Crystal & Symmetry & observed & Functional & Volume [Å3/atom] \\
\hline
WZnO₄ & Pnc2 & WZnO4 (P2/c): volume 11.07 Å³/atom (293 K, diffraction) & HSE06 & 11.2 \\